| compound | space group | case | lab value | functional | remark | result |
|---|---|---|---|---|---|---|
| NaBe2Ge2 | P4/nmm | on the lattice of CaBe2Ge2 | - | GGA-PBE | - | DOS near EF (about ±0.2 eV) 0.302 states/eV per atom |
| FeCoMn2 | F-43m | under biaxial strain of +2% in the (111) plane, other dimensions fixed | - | GGA-PBE | - | DOS near EF (about ±0.2 eV) 0.980 states/eV per atom; avg. Fermi velocity vF 1.685 10⁵ m/s; spin polarisation of the electronic states near the Fermi level 69.62 %; maximum spin magnetic moment on a single atom 2.679 μB; strain energy 12.27 meV atom⁻¹; mean in-plane stress (negative in compression) 8.221 GPa |
| NbSSe | - | isolated sheet | - | DFT-LDA | - | DOS near EF (about ±0.2 eV) 0.900 states/eV per atom |
| Ni3PtSi4 | Pm | under +4.5% shear between [100] and [010] | - | WC | - | DOS near EF (about ±0.2 eV) 0.307 states/eV per atom |
| ScPd3 | Pm-3m | on the lattice of ScAl3 | - | GGA-PBEsol | - | DOS near EF (about ±0.2 eV) 0.668 states/eV per atom; avg. Fermi velocity vF 3.574 10⁵ m/s; modulus of rigidity (Hill average) 49.43 GPa; modulus of elasticity (Hill average) 127.5 GPa; elastic stiffness constant C11 145.4 GPa; elastic stiffness constant C12 78.54 GPa |
| HfNbTiN3 | Imm2 | - | - | GGA-PBEsol | - | DOS near EF (about ±0.2 eV) 0.352 states/eV per atom |
| rock-salt TaC | Fm-3m | - | - | SCAN | - | DOS near EF (about ±0.2 eV) 0.299 states/eV per atom; avg. Fermi velocity vF 10.07 10⁵ m/s |
| GaAl | R-3m | under +4.5% shear between [1-100] and [0001] | - | GGA-PBE | - | DOS near EF (about ±0.2 eV) 0.410 states/eV per atom; avg. Fermi velocity vF 14.22 10⁵ m/s; strain energy 0.733 meV atom⁻¹; σ_shear 0.052 GPa |
| GeSi3C3Sn | P3m1 | under biaxial strain of +3% in the (0001) plane | - | GGA-PBEsol | - | DOS near EF (about ±0.2 eV) 0.115 states/eV per atom; mean in-plane stress (negative in compression) 7.428 GPa |
| ThCr2Si2-type LaCo2P2 | I4/mmm | - | ordered moment 0.4 μB (tetragonal, for Co) | r²SCAN | - | DOS near EF (about ±0.2 eV) 0.590 states/eV per atom; spin polarisation of the electronic states near the Fermi level 24.50 %; maximum spin magnetic moment on a single atom 0.641 μB |
| In2TeSe | P4/mmm | at 3 GPa | - | r²SCAN | doubtful: the k-mesh, or the interpolation on it, may be too coarse | DOS near EF (about ±0.2 eV) 0.443 states/eV per atom; avg. Fermi velocity vF 7.257 10⁵ m/s |
| SnPtSe4 | P-3m1 | on the lattice of SnPtS4 | - | r2SCAN+rVV10 | - | DOS near EF (about ±0.2 eV) 0.136 states/eV per atom |
| Li2Ga2SSe3 | P3m1 | - | - | optB88-vdW | doubtful | DOS near EF (about ±0.2 eV) 0.159 states/eV per atom |
| Hf2CoNi3Si4 | C222 | -2.25% biaxial strain in the (100) plane | - | WC | - | DOS near EF (about ±0.2 eV) 0.590 states/eV per atom; spin polarisation of the electronic states near the Fermi level -1.92 %; maximum spin magnetic moment on a single atom 0.341 μB |
| Ta2W2CN3 | P3m1 | - | - | optB88-vdW | - | DOS near EF (about ±0.2 eV) 0.250 states/eV per atom |
| TaNb2VN4 | R3m | at 4.5 GPa | - | SCAN | - | DOS near EF (about ±0.2 eV) 0.578 states/eV per atom |
| TiTaNb2Ru4 | Amm2 | - | - | GGA-PBE | - | DOS near EF (about ±0.2 eV) 0.952 states/eV per atom |
| InGaAs2 | P4/mmm | on the lattice of InGaSb2 | - | GGA-PBE | - | DOS near EF (about ±0.2 eV) 0.424 states/eV per atom; avg. Fermi velocity vF 8.390 10⁵ m/s |
| Co4HfZrSi4 | Cmmm | under +6.75% shear between [001] and [100] | - | DFT-LDA | - | DOS near EF (about ±0.2 eV) 0.533 states/eV per atom |
| RuIrGeSi | P4mm | +1% biaxial strain in the (001) plane | - | r²SCAN | - | DOS near EF (about ±0.2 eV) 0.477 states/eV per atom; avg. Fermi velocity vF 4.849 10⁵ m/s; strain energy 3.308 meV atom⁻¹; mean in-plane stress (negative in compression) 3.472 GPa |
| face-centered cubic Au | - | - | shear modulus 27 GPa, Young's modulus 78 GPa (293 K), C11 192.9 GPa (single crystal), C12 157 GPa (fcc) | revPBE | - | DOS near EF (about ±0.2 eV) 0.296 states/eV per atom; avg. Fermi velocity vF 13.21 10⁵ m/s; modulus of rigidity (Hill average) 17.74 GPa; modulus of elasticity (Hill average) 50.83 GPa; elastic stiffness constant C11 140.2 GPa; elastic stiffness constant C12 119.2 GPa |
| WVSeTe3 | P3m1 | - | - | GGA-PBE | doubtful | DOS near EF (about ±0.2 eV) 0.168 states/eV per atom; spin polarisation of the electronic states near the Fermi level -34.90 % |
| ThPt2Si2 | I4/mmm | under biaxial strain of -2.4% in the (100) plane | - | r²SCAN | - | DOS near EF (about ±0.2 eV) 0.425 states/eV per atom; strain energy 20.26 meV atom⁻¹; mean in-plane stress (negative in compression) -7.805 GPa |
| infinite-layer SrCuO2 | - | - | - | GGA-PBEsol | - | DOS near EF (about ±0.2 eV) 0.179 states/eV per atom; avg. Fermi velocity vF 6.728 10⁵ m/s; modulus of rigidity (Hill average) 69.99 GPa; modulus of elasticity (Hill average) 176.4 GPa; elastic stiffness constant C11 264.0 GPa; elastic stiffness constant C12 131.5 GPa |
| fcc Co | - | - | Young's modulus 199.7 GPa (β (fcc), 298 K), C11 225 GPa (298 K); Co (ε, hexagonal, P63/mmc): shear modulus 76 GPa | GGA-PBEsol | - | DOS near EF (about ±0.2 eV) 1.145 states/eV per atom; avg. Fermi velocity vF 3.726 10⁵ m/s; spin polarisation of the electronic states near the Fermi level -73.67 %; modulus of rigidity (Hill average) 118.0 GPa; modulus of elasticity (Hill average) 305.4 GPa; elastic stiffness constant C11 341.0 GPa |
| Hf3Cu4Ge2 | P-62m | +3.6% [11-20] uniaxial strain | - | GGA-PBE | - | DOS near EF (about ±0.2 eV) 0.372 states/eV per atom |
| GaBAsSb | P3m1 | - | - | GGA-PBEsol | - | DOS near EF (about ±0.2 eV) 0.410 states/eV per atom; avg. Fermi velocity vF 8.358 10⁵ m/s |
| TaNb2Se6 | C2/m | +3% biaxial strain in the (001) plane | - | GGA-PBEsol | - | DOS near EF (about ±0.2 eV) 0.513 states/eV per atom |
| AgRhPtBi | F-43m | using the LiRhPtBi cell parameters | - | GGA-PBE | - | DOS near EF (about ±0.2 eV) 0.738 states/eV per atom; avg. Fermi velocity vF 4.122 10⁵ m/s |
| orthorhombic PdSn | - | under biaxial strain of +1% in the (010) plane | - | RPBE | - | DOS near EF (about ±0.2 eV) 0.277 states/eV per atom; strain energy 0.617 meV atom⁻¹; mean in-plane stress (negative in compression) 0.336 GPa |
| HfMoSe3Te | P3m1 | - | - | GGA-PBE | - | DOS near EF (about ±0.2 eV) 0.394 states/eV per atom |
| BAlAsBi | P3m1 | - | - | DFT-LDA | - | DOS near EF (about ±0.2 eV) 0.367 states/eV per atom; avg. Fermi velocity vF 8.828 10⁵ m/s |